Calculated properties

crystal	space group	case	theory	remark	result	lab value
(100)-oriented Ti2ZrC3 surface	I4/mmm, no. 139	9.4 Å film	HSE06 hybrid DFT	doubtful: it includes the strain energy of another functional's geometry	surface energy per unit area 3.5 J m-2	-
pyrochlore Ca2Sb2O7	-	Bi-on-Sb substitution (Bi_Sb), 1 in 8	HSE06 hybrid DFT	doubtful: it includes the strain energy of another functional's geometry	energy of substitution 2.9 eV	-
Ca5SrSe6	P-62m, no. 189	-	MACE-MPA-0 (machine-learned potential)	-	polycrystalline transverse sound velocity 2.739 km s⁻¹; Debye temperature (elastic) 299.1 K	-
BaMgSi	Pnma	neutral Mg-on-Ba antisite, 24-atom cell	r2SCAN meta-GGA	-	average outward breathing displacement of the defect's nearest neighbours -0.060 angstrom; max. displacement of host atoms 0.229 angstrom	-
Ag3LiSr4Te4F4	I-42m, no. 121	-	HSE06 hybrid DFT	-	E_form -2.2 eV/atom	-
(101)-oriented ordered Hf2Sn0.5Ge0.5 surface	P4/mcc, no. 124	4.2 Å film	r2SCAN meta-GGA	-	theoretical energy gap 0.0 eV	-
ZrTiCSe	P63mc	neutral Ti-on-Zr antisite, 32-atom cell, from the pure elements	r²SCAN+SOC	-	formation energy 0.4 eV	-
HfZr3Se8	R-3m	sheet, 3 layers	GAM	-	theoretical energy gap 0.4 eV	-
orthorhombic TaLaO4	-	Bi-on-Ta substitution (Bi_Ta), 1 in 4	r²SCAN+D3(BJ)-ATM	-	energy of substitution 8.3 eV	-
Al2GeTe	I-42d, no. 122	Se-on-Te substitution (Se_Te), 1 in 10	HSE06 hybrid DFT	-	theoretical max. energy gap near E_F 1.669 eV; theoretical HOMO-LUMO gap 1.669 eV	-
(11-20)-oriented Sn2AsTe surface	R3m, no. 160	8.2 Å film	vdW-DF-cx	-	density of states N(E) averaged over approximately E_F ± 0.2 eV 0.236 states/eV per atom	-
ordered Hf0.5Ti0.5Mn2	F-43m, no. 216	neutral Mn on the Hf site (Mn_Hf), 24-atom cell	DFT (PBEsol)	-	spin polarization near the Fermi level 6.86 %	-
(101)-oriented Rh3TiSc2 surface	P4/mmm, no. 123	11.9 Å film	MACE-MPA-0 (machine-learned potential)	-	surface energy per unit area 1.8 J m-2	-
AlGaS3	Cmc2_1, no. 36	-	rVV10	-	conduction-band effective mass 0.47 m_e	-
(010)-oriented MnCO3 surface	P2/c, no. 13	14.3 Å film	r²SCAN+rVV10	not the ground state	maximum spin magnetic moment on a single atom 4.418 μB	-
(010)-oriented NbTaV2O8 surface	Immm, no. 71	9.8 Å film	HSE06 hybrid DFT	doubtful: the run may have ended in a false, metastable or unconverged electronic or spin state	density of states N(E) averaged over approximately E_F ± 0.2 eV 0.074 states/eV per atom; spin polarization near the Fermi level 99.96 %	-
(100)-oriented CdCaBaPAs surface	Cmc2_1, no. 36	4.4 Å film	HSE06 hybrid DFT	-	surface energy per unit area 0.7 J m-2	-
BaCu2O2	I41/amd	-	r2SCAN meta-GGA	-	cell length a 5.726 angstrom; mass per unit volume 5.970 g cm⁻³; avg. NN distance r_NN 1.992 angstrom; Cu–neighbour distance averaged over the 2 closest atoms 1.834 angstrom	a = 5.722, c = 10.064 Å (diffraction)
beta-KSiH3	-	neutral H self-interstitial (H_i), 40-atom cell, from the pure elements	SevenNet-l3i5 (machine-learned potential)	-	formation energy -0.3 eV	-
Al4Pt11Sn	Pm, no. 6	close pair	r2SCAN meta-GGA	-	density of states N(E) averaged over approximately E_F ± 0.4 eV 0.242 states/eV per atom	-
Pd6CuAl2	Fmmm	(100) surface, 6.0 Å film	BLYP	doubtful: it includes the strain energy of another functional's geometry	surface energy per unit area 1.0 J m-2	-
NbIr	P4/mmm	-	PET-OMAD-S (machine-learned potential)	-	mean atomic volume 16 Å3/atom	volume 15.68 Å³/atom (diffraction)
Si7C	Cm, no. 8	B-on-C substitution (B_C) (site 1 of 2), 16.7% B	DFT (PBEsol)	-	density of states N(E) averaged over approximately E_F ± 0.4 eV 0.103 states/eV per atom	-
Ga5As4Sb	I-4m2	neutral Sb-on-Ga antisite (site 2 of 3), 30-atom cell, from the pure elements	DFT-LDA	doubtful: it includes the strain energy of another functional's geometry	formation energy 2.2 eV	-